Calculated properties

1. Mo5Si3C in P6_3/mcm, hexagonal: r2SCAN volume 13 Å³/atom
2. ZrRe4Si2 in Cmmm: r2SCAN volume 16 Å³/atom
3. KCuCoSe2 in Cccm, orthorhombic: r2SCAN volume 22 Å³/atom
4. CsBr2F in P2_1/m, monoclinic: r²SCAN+rVV10 volume 35 Å³/atom
5. Lu4IrAu3 in Pm, monoclinic, treated as non-magnetic: r2SCAN volume 22 Å³/atom
6. Mn2Zn2N in I4/mmm, tetragonal: PBE volume 12 Å³/atom
7. YNiGaGe2 in Cmmm: r2SCAN volume 18 Å³/atom
8. Li2MnPt2 in P-1, triclinic: r2SCAN volume 14 Å³/atom
9. CuSO4·H2O in P-1: r²SCAN+rVV10 volume 10 Å³/atom; vs experiment: volume 9.69 Å³/atom (100 K, diffraction)
10. Ta2Ni3Ir2Pt in P2_1/m, monoclinic: r2SCAN volume 14 Å³/atom
11. UTiO5 in C2/c, monoclinic: r2SCAN volume 13 Å³/atom
12. BeAlB in P-3m1, trigonal: r2SCAN volume 10 Å³/atom